Relaxed structures from a DFT study of interstitial Mn in InN (P63mc)

They can include metastable forms and reference structures, such as a clean host or a free molecule. Learned potentials proposed many of the starting structures, and made any amorphous part.

A periodic cell (In36MnN36, charge +3, net moment 4 μB), relaxed in DD-RSH-CAM with forces of up to 0.15 eV/Å left:
73
Lattice="10.6423 0 0 5.3212 9.2165 0 0 0 11.4437" pbc="T T T"
Mn 0.042 0.023 1.444
N 10.641 1.937 2.097
N 3.578 2.061 2.144
N 7.062 2.063 2.142
N 5.322 5.075 2.14
N 8.865 5.114 2.143
N 12.423 5.107 2.142
N 6.987 8.248 2.096
N 10.637 8.199 2.141
N 14.384 8.3 2.088
In 10.63 4.079 2.826
In 8.856 7.154 2.829
In 5.322 1.032 2.861
In 3.556 4.088 2.86
In 7.091 4.09 2.856
In 12.348 7.123 2.856
In 1.936 1.121 3.03
In 8.714 1.124 3.016
In 5.328 6.974 3.016
N 5.325 1.036 5.016
N 3.561 4.091 5.016
N 7.094 4.094 5.013
N 10.65 4.086 4.978
N 8.863 7.18 4.976
N 12.438 7.18 4.981
N 1.791 1.034 5.12
N 8.859 1.038 5.111
N 5.329 7.149 5.111
In 8.869 5.12 5.673
In 12.431 5.113 5.68
In 10.644 8.209 5.681
In 3.584 2.069 5.776
In 7.067 2.071 5.768
In 10.645 2.072 5.755
In 5.328 5.082 5.768
In 7.115 8.184 5.754
In 14.189 8.191 5.751
N 8.858 5.111 7.833
N 12.428 5.114 7.838
N 10.646 8.2 7.839
N 3.551 2.046 7.923
N 7.082 2.05 7.915
N 10.642 2.058 7.916
N 5.321 5.099 7.915
N 7.105 8.182 7.915
N 14.184 8.185 7.911
In 8.858 1.029 8.542
In 10.642 4.134 8.502
In 5.323 7.149 8.539
In 8.903 7.145 8.502
In 12.391 7.15 8.508
In 1.776 1.022 8.552
In 5.32 1.013 8.582
In 3.54 4.095 8.582
In 7.104 4.097 8.58
N 8.891 1.025 10.743
N 7.106 4.098 10.748
N 10.652 4.19 10.68
N 8.953 7.128 10.682
N 12.373 7.141 10.694
N 5.335 7.178 10.739
N 1.75 1.008 10.763
N 5.324 1.025 10.751
N 3.551 4.093 10.75
In 10.64 2.188 11.217
In 7.211 8.117 11.212
In 14.112 8.143 11.215
In 3.547 2.045 11.416
In 7.097 2.051 11.414
In 5.327 5.113 11.413
In 8.865 5.116 11.416
In 12.438 5.121 11.41
In 10.655 8.208 11.407

A periodic cell (In36MnN36, charge +4, atomic moments summing to 2.9 μB), relaxed in HSE06 with forces of up to 0.18 eV/Å left:
73
Lattice="10.6423 0 0 5.3212 9.2165 0 0 0 11.4437" pbc="T T T"
Mn 5.316 9.2 1.606
N 10.644 1.756 2.063
N 3.577 2.06 2.126
N 7.068 2.066 2.126
N 5.327 5.079 2.126
N 8.86 5.111 2.133
N 12.437 5.109 2.131
N 10.647 8.208 2.13
N 6.851 8.329 2.071
N 14.424 8.323 2.074
In 10.646 4.165 2.848
In 8.933 7.132 2.847
In 12.367 7.135 2.847
In 5.322 1.038 2.857
In 3.564 4.083 2.858
In 7.089 4.088 2.861
In 1.973 1.139 3.059
In 8.667 1.143 3.062
In 5.325 6.923 3.066
N 5.327 1.036 5.006
N 3.562 4.096 5.008
N 7.094 4.097 5.011
N 10.648 4.082 4.969
N 8.856 7.183 4.968
N 12.438 7.181 4.969
N 1.792 1.037 5.125
N 8.859 1.038 5.127
N 5.326 7.152 5.129
In 8.863 5.119 5.688
In 12.436 5.117 5.687
In 10.649 8.213 5.686
In 3.597 2.077 5.777
In 7.057 2.078 5.78
In 10.648 2.075 5.768
In 5.328 5.072 5.785
In 7.118 8.187 5.765
In 14.178 8.188 5.765
N 8.864 5.115 7.841
N 12.423 5.112 7.84
N 10.642 8.198 7.839
N 3.563 2.055 7.913
N 7.079 2.056 7.917
N 10.643 2.059 7.917
N 5.323 5.1 7.921
N 7.107 8.183 7.915
N 14.179 8.183 7.916
In 1.791 1.031 8.52
In 8.853 1.032 8.522
In 10.643 4.13 8.52
In 5.322 7.15 8.523
In 8.901 7.148 8.518
In 12.384 7.146 8.515
In 5.321 1.013 8.582
In 3.539 4.098 8.582
In 7.106 4.1 8.583
N 1.783 1.024 10.719
N 5.331 1.025 10.747
N 8.879 1.024 10.723
N 3.556 4.099 10.747
N 7.106 4.099 10.748
N 10.65 4.149 10.711
N 8.924 7.141 10.709
N 12.376 7.14 10.705
N 5.33 7.176 10.727
In 10.653 2.121 11.174
In 7.171 8.159 11.171
In 14.127 8.155 11.165
In 3.561 2.053 11.394
In 7.099 2.054 11.395
In 5.331 5.117 11.396
In 8.864 5.113 11.401
In 12.438 5.112 11.397
In 10.65 8.211 11.395

A periodic cell (In36MnN36, charge +3, atomic moments summing to 3.8 μB), relaxed in HSE06 with forces of up to 0.19 eV/Å left:
73
Lattice="10.6423 0 0 5.3212 9.2165 0 0 0 11.4437" pbc="T T T"
Mn 0.04 0.028 1.561
N 10.633 1.9 2.093
N 3.576 2.06 2.138
N 7.063 2.063 2.135
N 5.323 5.075 2.133
N 8.86 5.112 2.135
N 12.427 5.111 2.137
N 10.643 8.201 2.137
N 6.949 8.259 2.093
N 14.403 8.308 2.099
In 10.632 4.1 2.821
In 8.873 7.149 2.822
In 12.382 7.143 2.835
In 5.32 1.031 2.859
In 3.555 4.087 2.858
In 7.091 4.09 2.857
In 1.951 1.122 3.038
In 8.689 1.121 3.031
In 5.321 6.957 3.028
N 5.326 1.036 5.013
N 3.561 4.092 5.013
N 7.096 4.095 5.011
N 10.651 4.086 4.968
N 8.863 7.182 4.966
N 12.443 7.184 4.967
N 1.791 1.034 5.119
N 8.86 1.038 5.115
N 5.33 7.149 5.113
In 8.872 5.123 5.672
In 12.43 5.121 5.675
In 10.65 8.204 5.676
In 3.588 2.071 5.775
In 7.064 2.074 5.771
In 10.647 2.077 5.755
In 5.329 5.077 5.77
In 7.12 8.182 5.755
In 14.187 8.189 5.753
N 8.862 5.114 7.832
N 12.426 5.118 7.835
N 10.647 8.197 7.836
N 3.552 2.047 7.919
N 7.08 2.052 7.914
N 10.642 2.058 7.913
N 5.32 5.097 7.913
N 7.105 8.182 7.912
N 14.185 8.186 7.908
In 1.778 1.023 8.545
In 8.855 1.029 8.535
In 10.643 4.133 8.51
In 5.322 7.147 8.532
In 8.901 7.148 8.512
In 12.393 7.152 8.519
In 5.319 1.01 8.58
In 3.536 4.096 8.58
In 7.106 4.099 8.578
N 5.323 1.025 10.747
N 8.88 1.025 10.733
N 3.55 4.091 10.747
N 7.104 4.096 10.743
N 10.651 4.17 10.692
N 8.934 7.137 10.695
N 12.386 7.149 10.706
N 5.331 7.165 10.726
N 1.757 1.011 10.754
In 10.638 2.157 11.215
In 7.182 8.13 11.217
In 14.135 8.154 11.227
In 3.548 2.046 11.409
In 7.095 2.051 11.406
In 5.326 5.11 11.405
In 8.863 5.115 11.41
In 12.437 5.12 11.408
In 10.654 8.208 11.406

A periodic cell (In36MnN36, charge +2, atomic moments summing to 4.6 μB), relaxed in HSE06 with forces of up to 0.21 eV/Å left:
73
Lattice="10.6423 0 0 5.3212 9.2165 0 0 0 11.4437" pbc="T T T"
Mn 15.955 9.213 1.435
N 10.646 1.952 2.119
N 3.578 2.063 2.144
N 7.066 2.064 2.146
N 5.324 5.082 2.145
N 8.865 5.115 2.147
N 12.421 5.114 2.145
N 7.015 8.239 2.118
N 10.643 8.194 2.146
N 14.266 8.233 2.12
In 10.642 4.084 2.823
In 8.861 7.17 2.822
In 12.421 7.168 2.825
In 5.321 1.024 2.855
In 3.55 4.093 2.855
In 7.095 4.093 2.859
In 1.914 1.101 2.988
In 8.727 1.102 2.994
In 5.321 7.003 2.991
N 5.329 1.035 5.014
N 3.562 4.095 5.015
N 7.096 4.095 5.019
N 10.65 4.085 4.981
N 8.864 7.178 4.98
N 12.434 7.178 4.981
N 1.793 1.034 5.096
N 8.862 1.034 5.099
N 5.328 7.155 5.097
In 10.65 2.068 5.742
In 8.875 5.123 5.671
In 12.427 5.122 5.671
In 7.116 8.187 5.741
In 10.649 8.199 5.671
In 14.183 8.187 5.742
In 3.582 2.067 5.756
In 7.074 2.067 5.761
In 5.328 5.09 5.76
N 8.862 5.113 7.836
N 12.426 5.111 7.835
N 10.642 8.2 7.835
N 7.09 2.049 7.913
N 3.558 2.05 7.908
N 10.644 2.052 7.905
N 5.324 5.108 7.913
N 7.103 8.186 7.905
N 14.185 8.185 7.907
In 1.784 1.026 8.548
In 10.643 4.125 8.51
In 12.389 7.149 8.507
In 8.896 7.15 8.511
In 5.322 1.012 8.579
In 8.865 1.025 8.554
In 3.541 4.098 8.578
In 7.105 4.098 8.58
In 5.323 7.158 8.552
N 1.773 1.021 10.742
N 5.332 1.025 10.747
N 3.555 4.1 10.746
N 7.105 4.098 10.747
N 10.649 4.17 10.687
N 8.936 7.134 10.688
N 12.36 7.133 10.684
N 5.33 7.188 10.749
N 8.895 1.016 10.752
In 10.656 2.171 11.265
In 7.208 8.14 11.266
In 14.089 8.13 11.26
In 3.559 2.053 11.42
In 7.105 2.051 11.422
In 5.33 5.122 11.421
In 8.867 5.117 11.424
In 12.433 5.117 11.423
In 10.649 8.206 11.423

A periodic cell (In36MnN36, charge +1, atomic moments summing to 4 μB), relaxed in HSE06 with forces of up to 0.17 eV/Å left:
73
Lattice="10.6423 0 0 5.3212 9.2165 0 0 0 11.4437" pbc="T T T"
Mn 10.635 0.001 1.469
N 10.649 1.955 2.123
N 3.584 2.065 2.143
N 7.065 2.067 2.143
N 5.325 5.08 2.144
N 8.869 5.115 2.145
N 12.421 5.115 2.144
N 7.022 8.238 2.123
N 10.644 8.193 2.144
N 14.264 8.232 2.126
In 10.644 4.084 2.822
In 8.863 7.168 2.822
In 12.422 7.167 2.824
In 5.324 1.021 2.853
In 3.55 4.094 2.853
In 7.097 4.094 2.856
In 1.925 1.105 2.992
In 8.719 1.107 2.997
In 5.324 6.995 2.994
N 5.327 1.033 5.013
N 3.56 4.095 5.013
N 7.095 4.094 5.016
N 10.649 4.085 4.98
N 8.865 7.176 4.98
N 12.432 7.175 4.981
N 1.794 1.033 5.097
N 8.858 1.034 5.1
N 5.327 7.152 5.098
In 10.649 2.067 5.738
In 8.874 5.121 5.674
In 12.425 5.12 5.673
In 7.116 8.185 5.738
In 10.649 8.198 5.674
In 14.182 8.185 5.739
In 3.583 2.067 5.757
In 7.071 2.068 5.761
In 5.328 5.088 5.76
N 8.863 5.113 7.838
N 12.427 5.112 7.837
N 10.644 8.201 7.837
N 3.56 2.052 7.907
N 7.089 2.051 7.91
N 10.645 2.053 7.901
N 5.324 5.108 7.91
N 7.104 8.186 7.9
N 14.186 8.186 7.902
In 1.785 1.026 8.547
In 8.864 1.025 8.55
In 10.644 4.123 8.512
In 8.896 7.151 8.513
In 12.391 7.15 8.511
In 5.323 1.013 8.58
In 3.542 4.098 8.58
In 7.104 4.098 8.58
In 5.324 7.158 8.55
N 1.774 1.023 10.736
N 5.329 1.024 10.746
N 8.888 1.019 10.742
N 3.553 4.101 10.746
N 7.103 4.099 10.746
N 10.647 4.165 10.688
N 8.93 7.137 10.688
N 12.364 7.137 10.686
N 5.328 7.185 10.742
In 10.654 2.163 11.266
In 7.2 8.144 11.271
In 14.096 8.137 11.265
In 3.557 2.053 11.418
In 7.103 2.051 11.418
In 5.329 5.124 11.419
In 8.866 5.118 11.423
In 12.431 5.118 11.421
In 10.648 8.205 11.421

A periodic cell (In36MnN36, charge +1), relaxed in HSE06 with forces of up to 0.19 eV/Å left:
73
Lattice="10.6423 0 0 5.3212 9.2165 0 0 0 11.4437" pbc="T T T"
Mn 5.335 9.199 1.797
N 10.664 1.784 2.075
N 3.585 2.064 2.12
N 7.067 2.068 2.124
N 5.327 5.069 2.12
N 8.861 5.116 2.135
N 12.424 5.113 2.139
N 10.637 8.2 2.14
N 6.881 8.319 2.066
N 14.408 8.291 2.096
In 5.328 1.027 2.849
In 3.553 4.09 2.842
In 10.636 4.106 2.823
In 8.861 7.157 2.819
In 12.398 7.155 2.823
In 7.099 4.092 2.851
In 8.681 1.138 3.05
In 1.973 1.152 3.056
In 5.298 6.917 3.065
N 5.329 1.029 5.005
N 3.558 4.095 5
N 7.101 4.095 5.009
N 10.653 4.082 4.971
N 8.866 7.176 4.968
N 12.437 7.178 4.966
N 1.801 1.034 5.126
N 8.853 1.036 5.128
N 5.327 7.141 5.136
In 10.647 2.074 5.749
In 8.878 5.12 5.683
In 12.429 5.12 5.681
In 7.125 8.178 5.747
In 10.651 8.198 5.681
In 3.602 2.076 5.767
In 7.059 2.075 5.767
In 5.331 5.062 5.771
In 14.175 8.185 5.755
N 8.871 5.121 7.846
N 12.423 5.121 7.845
N 10.646 8.198 7.844
N 3.574 2.062 7.9
N 7.078 2.061 7.903
N 10.645 2.061 7.895
N 5.324 5.09 7.903
N 7.109 8.186 7.893
N 14.179 8.188 7.902
In 1.793 1.035 8.508
In 8.854 1.036 8.521
In 10.646 4.121 8.538
In 5.322 7.145 8.505
In 8.893 7.156 8.536
In 12.394 7.155 8.542
In 5.325 1.012 8.578
In 3.537 4.102 8.581
In 7.11 4.101 8.578
N 1.801 1.043 10.671
N 5.327 1.026 10.741
N 8.852 1.039 10.687
N 3.547 4.103 10.743
N 7.103 4.103 10.739
N 10.647 4.117 10.721
N 5.324 7.144 10.666
N 8.89 7.165 10.718
N 12.404 7.165 10.725
In 10.652 2.063 11.239
In 7.107 8.191 11.22
In 14.189 8.188 11.24
In 3.557 2.055 11.385
In 7.097 2.058 11.392
In 5.328 5.123 11.387
In 8.867 5.123 11.408
In 12.427 5.122 11.409
In 10.647 8.207 11.408

A periodic cell (In36MnN36, charge +5), relaxed in HSE06 with forces of up to 0.19 eV/Å left:
73
Lattice="10.6423 0 0 5.3212 9.2165 0 0 0 11.4437" pbc="T T T"
Mn 15.954 9.206 1.839
N 10.635 1.652 2.102
N 3.586 2.065 2.094
N 7.056 2.073 2.095
N 5.327 5.067 2.093
N 8.865 5.112 2.129
N 12.436 5.112 2.128
N 10.651 8.206 2.128
N 6.746 8.384 2.116
N 14.518 8.376 2.118
In 5.322 1.036 2.843
In 3.563 4.085 2.842
In 7.091 4.091 2.844
In 10.65 4.223 2.879
In 8.993 7.1 2.881
In 12.324 7.109 2.874
In 2.045 1.185 3.11
In 8.591 1.193 3.117
In 5.324 6.834 3.12
N 5.327 1.031 4.988
N 3.559 4.097 4.988
N 7.098 4.098 4.991
N 10.649 4.087 4.982
N 8.862 7.179 4.982
N 12.437 7.179 4.979
N 1.794 1.038 5.141
N 8.855 1.04 5.146
N 5.328 7.148 5.148
In 8.855 5.112 5.71
In 12.445 5.114 5.708
In 10.651 8.221 5.709
In 3.615 2.087 5.781
In 7.036 2.09 5.784
In 10.648 2.081 5.773
In 5.328 5.048 5.786
In 7.125 8.184 5.771
In 14.174 8.184 5.771
N 3.577 2.062 7.9
N 7.063 2.065 7.902
N 10.643 2.066 7.915
N 5.323 5.08 7.904
N 8.868 5.115 7.857
N 12.421 5.114 7.854
N 7.114 8.179 7.913
N 10.643 8.194 7.854
N 14.173 8.181 7.914
In 1.806 1.04 8.48
In 8.836 1.042 8.479
In 10.644 4.133 8.537
In 5.323 7.128 8.476
In 8.905 7.146 8.534
In 12.384 7.146 8.532
In 5.321 1.013 8.583
In 3.54 4.098 8.583
In 7.106 4.099 8.585
N 1.806 1.038 10.665
N 5.33 1.02 10.743
N 8.85 1.041 10.662
N 3.552 4.099 10.743
N 7.109 4.101 10.745
N 10.651 4.116 10.743
N 5.33 7.14 10.659
N 8.894 7.159 10.741
N 12.407 7.159 10.739
In 10.649 2.051 11.084
In 7.105 8.19 11.078
In 14.194 8.191 11.073
In 3.562 2.053 11.36
In 7.095 2.055 11.362
In 5.329 5.114 11.36
In 8.864 5.114 11.392
In 12.439 5.114 11.389
In 10.651 8.21 11.388

A periodic cell (In36MnN36, charge +5, atomic moments summing to 3.7 μB), relaxed in HSE06 with forces of up to 0.11 eV/Å left:
73
Lattice="10.6423 0 0 5.3212 9.2165 0 0 0 11.4437" pbc="T T T"
Mn 5.315 9.2 1.628
N 10.643 1.756 2.066
N 3.58 2.063 2.127
N 7.065 2.067 2.127
N 5.327 5.076 2.126
N 8.862 5.112 2.135
N 12.434 5.11 2.133
N 10.647 8.207 2.132
N 6.848 8.33 2.073
N 14.427 8.325 2.078
In 10.647 4.164 2.848
In 8.934 7.132 2.848
In 12.364 7.135 2.848
In 5.323 1.037 2.854
In 3.563 4.085 2.854
In 7.09 4.088 2.857
In 1.977 1.143 3.055
In 8.664 1.147 3.06
In 5.326 6.918 3.064
N 5.329 1.037 5.008
N 3.564 4.097 5.008
N 7.096 4.097 5.012
N 10.65 4.084 4.973
N 8.859 7.182 4.972
N 12.438 7.18 4.972
N 1.795 1.039 5.124
N 8.86 1.039 5.127
N 5.328 7.152 5.129
In 8.864 5.119 5.678
In 12.438 5.118 5.679
In 10.65 8.212 5.679
In 3.598 2.077 5.768
In 7.058 2.078 5.77
In 10.649 2.074 5.755
In 5.329 5.073 5.773
In 7.118 8.188 5.752
In 14.179 8.187 5.753
N 8.867 5.117 7.839
N 12.424 5.115 7.839
N 10.643 8.197 7.838
N 3.568 2.058 7.909
N 7.082 2.057 7.911
N 10.645 2.062 7.91
N 5.325 5.102 7.914
N 7.109 8.184 7.908
N 14.179 8.183 7.91
In 1.788 1.028 8.525
In 8.852 1.026 8.527
In 10.64 4.123 8.531
In 5.318 7.149 8.527
In 8.895 7.148 8.528
In 12.381 7.146 8.524
In 5.317 1.008 8.589
In 3.534 4.094 8.59
In 7.099 4.093 8.592
N 1.783 1.025 10.711
N 5.33 1.023 10.743
N 8.877 1.024 10.716
N 3.554 4.098 10.743
N 7.103 4.098 10.744
N 10.648 4.144 10.71
N 8.917 7.143 10.708
N 12.378 7.142 10.705
N 5.328 7.174 10.718
In 10.653 2.116 11.187
In 7.165 8.162 11.183
In 14.133 8.158 11.176
In 3.562 2.054 11.4
In 7.102 2.053 11.402
In 5.331 5.122 11.401
In 8.865 5.115 11.408
In 12.437 5.115 11.403
In 10.651 8.209 11.401

A periodic cell (In36MnN36, charge +4, atomic moments summing to 3.1 μB), relaxed in DD-RSH-CAM with forces of up to 0.16 eV/Å left:
73
Lattice="10.6423 0 0 5.3212 9.2165 0 0 0 11.4437" pbc="T T T"
Mn 0.007 0.012 1.289
N 10.643 1.939 2.093
N 5.322 5.082 2.149
N 10.641 8.203 2.148
N 6.971 8.266 2.085
N 14.349 8.28 2.08
N 3.569 2.057 2.153
N 7.069 2.06 2.151
N 8.863 5.118 2.152
N 12.425 5.116 2.15
In 10.636 4.082 2.838
In 8.852 7.159 2.84
In 5.32 1.036 2.862
In 3.556 4.086 2.86
In 7.091 4.088 2.858
In 12.377 7.14 2.857
In 1.89 1.112 2.992
In 8.748 1.122 2.994
In 5.326 7.001 2.999
N 5.329 1.036 5.02
N 3.563 4.093 5.019
N 7.096 4.093 5.019
N 10.652 4.086 4.992
N 8.862 7.181 4.988
N 12.44 7.18 4.991
N 1.788 1.032 5.098
N 8.869 1.034 5.097
N 5.33 7.155 5.1
In 3.578 2.063 5.746
In 7.08 2.064 5.747
In 10.651 2.066 5.744
In 5.331 5.089 5.747
In 8.872 5.12 5.668
In 12.433 5.115 5.676
In 7.111 8.192 5.745
In 10.648 8.206 5.677
In 14.194 8.194 5.745
N 8.861 5.115 7.832
N 12.431 5.115 7.836
N 10.646 8.202 7.836
N 3.554 2.047 7.91
N 7.099 2.047 7.91
N 10.647 2.058 7.914
N 5.325 5.11 7.907
N 7.105 8.187 7.915
N 14.189 8.187 7.917
In 10.642 4.128 8.511
In 8.898 7.15 8.51
In 12.385 7.15 8.507
In 1.773 1.021 8.573
In 5.32 1.011 8.584
In 8.87 1.022 8.572
In 3.539 4.089 8.585
In 7.101 4.09 8.584
In 5.322 7.155 8.565
N 5.327 1.025 10.745
N 3.55 4.091 10.746
N 7.103 4.09 10.744
N 10.647 4.209 10.675
N 8.963 7.118 10.679
N 12.342 7.124 10.68
N 1.739 1 10.782
N 8.92 1.003 10.786
N 5.332 7.19 10.766
In 10.652 2.231 11.244
In 7.239 8.102 11.234
In 14.069 8.104 11.219
In 3.551 2.044 11.433
In 7.105 2.044 11.432
In 5.329 5.114 11.431
In 8.86 5.117 11.433
In 12.438 5.119 11.428
In 10.65 8.21 11.425

A periodic cell (In36MnN36, charge +2, atomic moments summing to 4.7 μB), relaxed in DD-RSH-CAM with forces of up to 0.10 eV/Å left:
73
Lattice="10.6423 0 0 5.3212 9.2165 0 0 0 11.4437" pbc="T T T"
Mn 5.319 9.213 1.369
N 10.647 1.967 2.124
N 3.58 2.063 2.147
N 7.066 2.063 2.146
N 5.323 5.081 2.146
N 8.869 5.117 2.144
N 12.417 5.117 2.146
N 7.03 8.231 2.123
N 10.644 8.189 2.145
N 14.258 8.227 2.124
In 5.322 1.019 2.85
In 7.097 4.095 2.849
In 10.643 4.087 2.835
In 8.864 7.168 2.834
In 12.422 7.168 2.837
In 3.546 4.095 2.85
In 1.911 1.099 2.987
In 8.732 1.099 2.989
In 5.322 7.008 2.989
N 5.327 1.032 5.008
N 3.559 4.096 5.008
N 7.096 4.096 5.008
N 10.649 4.086 4.992
N 8.863 7.178 4.991
N 12.435 7.178 4.993
N 1.789 1.032 5.095
N 8.865 1.033 5.096
N 5.328 7.158 5.096
In 3.579 2.066 5.742
In 7.074 2.067 5.742
In 10.648 2.065 5.743
In 5.327 5.091 5.743
In 8.87 5.121 5.681
In 12.427 5.12 5.682
In 7.113 8.188 5.743
In 10.648 8.201 5.681
In 14.185 8.188 5.744
N 8.86 5.112 7.84
N 12.426 5.111 7.84
N 10.643 8.201 7.839
N 3.553 2.048 7.899
N 7.092 2.047 7.899
N 10.643 2.051 7.912
N 5.322 5.112 7.9
N 7.102 8.186 7.912
N 14.185 8.186 7.913
In 10.643 4.127 8.51
In 8.899 7.149 8.51
In 12.387 7.148 8.508
In 1.783 1.026 8.562
In 5.322 1.017 8.571
In 8.863 1.026 8.565
In 3.545 4.096 8.572
In 7.099 4.095 8.569
In 5.323 7.158 8.565
N 5.331 1.025 10.741
N 3.555 4.1 10.742
N 7.103 4.098 10.74
N 10.649 4.187 10.68
N 8.952 7.124 10.68
N 12.349 7.127 10.679
N 1.762 1.015 10.761
N 8.906 1.012 10.767
N 5.332 7.202 10.767
In 10.657 2.201 11.266
In 7.236 8.125 11.265
In 14.067 8.118 11.261
In 3.559 2.052 11.427
In 7.104 2.05 11.426
In 5.33 5.123 11.427
In 8.864 5.115 11.426
In 12.433 5.117 11.427
In 10.65 8.207 11.426

A periodic cell (In36MnN36, charge +1, atomic moments summing to 4 μB), relaxed in DD-RSH-CAM with forces of up to 0.10 eV/Å left:
73
Lattice="10.6423 0 0 5.3212 9.2165 0 0 0 11.4437" pbc="T T T"
Mn 5.32 9.215 1.372
N 10.649 1.966 2.122
N 3.581 2.064 2.145
N 7.068 2.064 2.145
N 5.325 5.083 2.145
N 8.869 5.115 2.148
N 12.421 5.116 2.148
N 7.032 8.232 2.121
N 10.645 8.192 2.148
N 14.258 8.228 2.123
In 10.644 4.084 2.833
In 8.863 7.169 2.833
In 12.425 7.169 2.835
In 5.324 1.022 2.853
In 3.55 4.094 2.853
In 7.096 4.093 2.855
In 1.911 1.097 2.987
In 8.736 1.098 2.989
In 5.325 7.011 2.987
N 5.327 1.031 5.011
N 3.558 4.095 5.011
N 7.095 4.095 5.013
N 10.648 4.083 4.99
N 8.862 7.176 4.99
N 12.433 7.177 4.992
N 1.789 1.031 5.095
N 8.863 1.031 5.096
N 5.327 7.157 5.095
In 3.579 2.065 5.743
In 7.074 2.065 5.745
In 10.648 2.063 5.741
In 5.327 5.092 5.745
In 8.87 5.12 5.679
In 12.426 5.12 5.679
In 7.112 8.187 5.741
In 10.648 8.2 5.679
In 14.185 8.188 5.742
N 8.861 5.112 7.838
N 12.427 5.112 7.838
N 10.643 8.202 7.838
N 3.555 2.049 7.899
N 7.093 2.048 7.901
N 10.644 2.052 7.908
N 5.323 5.114 7.902
N 7.102 8.188 7.908
N 14.186 8.187 7.91
In 10.643 4.125 8.508
In 8.897 7.15 8.508
In 12.389 7.15 8.507
In 1.782 1.026 8.561
In 5.323 1.018 8.574
In 8.864 1.025 8.565
In 3.545 4.096 8.574
In 7.1 4.096 8.573
In 5.323 7.16 8.565
N 5.329 1.024 10.743
N 3.554 4.1 10.743
N 7.101 4.098 10.742
N 10.647 4.189 10.677
N 8.952 7.123 10.677
N 12.344 7.125 10.676
N 1.76 1.014 10.76
N 8.904 1.01 10.766
N 5.329 7.203 10.766
In 10.656 2.201 11.266
In 7.236 8.125 11.267
In 14.064 8.118 11.264
In 7.104 2.05 11.425
In 3.557 2.052 11.425
In 5.329 5.125 11.425
In 8.863 5.115 11.43
In 12.433 5.116 11.43
In 10.649 8.207 11.43

A periodic cell (In36MnN36, charge +1), relaxed in DD-RSH-CAM with forces of up to 0.14 eV/Å left:
73
Lattice="10.6423 0 0 5.3212 9.2165 0 0 0 11.4437" pbc="T T T"
Mn 10.603 0.029 1.631
N 10.673 1.85 2.096
N 3.589 2.066 2.134
N 7.064 2.071 2.133
N 5.327 5.079 2.134
N 8.869 5.112 2.139
N 12.423 5.112 2.14
N 10.646 8.194 2.14
N 6.923 8.296 2.105
N 14.34 8.265 2.097
In 5.326 1.022 2.847
In 3.555 4.093 2.848
In 7.096 4.098 2.85
In 10.644 4.095 2.823
In 8.862 7.166 2.82
In 12.421 7.163 2.824
In 1.956 1.11 3.027
In 8.689 1.128 3.037
In 5.328 6.974 3.021
N 5.331 1.026 5.002
N 3.557 4.095 5.002
N 7.101 4.094 5.006
N 10.649 4.077 4.97
N 8.865 7.174 4.97
N 12.434 7.174 4.972
N 1.801 1.029 5.117
N 8.857 1.032 5.12
N 5.328 7.149 5.114
In 3.594 2.07 5.749
In 10.653 2.065 5.744
In 8.874 5.119 5.682
In 12.427 5.117 5.682
In 7.119 8.179 5.745
In 10.649 8.196 5.682
In 14.182 8.179 5.745
In 7.064 2.072 5.757
In 5.329 5.08 5.75
N 8.868 5.117 7.841
N 12.423 5.115 7.841
N 10.644 8.197 7.841
N 3.568 2.057 7.893
N 7.087 2.053 7.901
N 10.646 2.055 7.9
N 5.324 5.103 7.894
N 7.105 8.186 7.9
N 14.183 8.185 7.902
In 1.793 1.03 8.534
In 8.86 1.027 8.541
In 10.644 4.12 8.529
In 5.324 7.15 8.539
In 8.892 7.154 8.534
In 12.393 7.152 8.529
In 5.324 1.014 8.576
In 3.544 4.098 8.575
In 7.103 4.098 8.575
N 1.792 1.036 10.712
N 5.33 1.024 10.741
N 8.88 1.022 10.729
N 3.553 4.102 10.74
N 7.1 4.099 10.739
N 10.644 4.147 10.703
N 12.373 7.144 10.702
N 5.324 7.17 10.719
N 8.905 7.152 10.707
In 10.659 2.12 11.247
In 7.152 8.174 11.258
In 14.13 8.152 11.253
In 3.562 2.055 11.408
In 7.103 2.052 11.408
In 5.329 5.123 11.41
In 8.862 5.121 11.416
In 12.431 5.117 11.413
In 10.643 8.205 11.415

A periodic cell (In36MnN36, charge +5), relaxed in DD-RSH-CAM with forces of up to 0.14 eV/Å left:
73
Lattice="10.6423 0 0 5.3212 9.2165 0 0 0 11.4437" pbc="T T T"
Mn 15.954 9.204 1.81
N 10.637 1.648 2.091
N 3.591 2.069 2.099
N 7.049 2.077 2.099
N 5.327 5.06 2.096
N 8.862 5.109 2.133
N 12.44 5.11 2.131
N 10.653 8.209 2.131
N 6.743 8.386 2.105
N 14.522 8.379 2.109
In 5.322 1.035 2.85
In 3.561 4.086 2.85
In 7.092 4.092 2.852
In 10.65 4.224 2.878
In 8.998 7.097 2.881
In 12.322 7.107 2.875
In 2.04 1.182 3.093
In 8.597 1.192 3.098
In 5.327 6.839 3.104
N 5.327 1.029 4.992
N 3.558 4.098 4.993
N 7.099 4.099 4.996
N 10.65 4.087 4.984
N 8.863 7.179 4.984
N 12.436 7.179 4.982
N 1.792 1.036 5.132
N 8.857 1.038 5.136
N 5.327 7.15 5.14
In 8.857 5.113 5.714
In 12.442 5.114 5.713
In 10.65 8.217 5.714
In 3.611 2.084 5.773
In 7.041 2.086 5.777
In 10.648 2.079 5.764
In 5.327 5.052 5.78
In 7.124 8.184 5.763
In 14.174 8.184 5.764
N 3.575 2.061 7.897
N 7.065 2.064 7.9
N 10.643 2.068 7.913
N 5.323 5.082 7.902
N 8.869 5.116 7.86
N 12.419 5.115 7.858
N 7.116 8.179 7.912
N 10.643 8.193 7.859
N 14.171 8.18 7.915
In 1.805 1.04 8.482
In 8.838 1.042 8.48
In 10.644 4.135 8.545
In 5.324 7.13 8.474
In 8.907 7.145 8.543
In 12.38 7.144 8.542
In 5.321 1.013 8.579
In 3.539 4.098 8.579
In 7.107 4.099 8.582
N 1.804 1.038 10.674
N 5.329 1.02 10.742
N 8.853 1.039 10.671
N 3.552 4.1 10.741
N 7.109 4.101 10.744
N 10.65 4.124 10.747
N 5.329 7.145 10.667
N 8.899 7.156 10.746
N 12.401 7.156 10.743
In 10.648 2.062 11.083
In 7.113 8.187 11.078
In 14.183 8.186 11.074
In 3.564 2.055 11.367
In 7.092 2.056 11.368
In 5.329 5.112 11.364
In 8.861 5.113 11.402
In 12.44 5.113 11.399
In 10.65 8.212 11.398
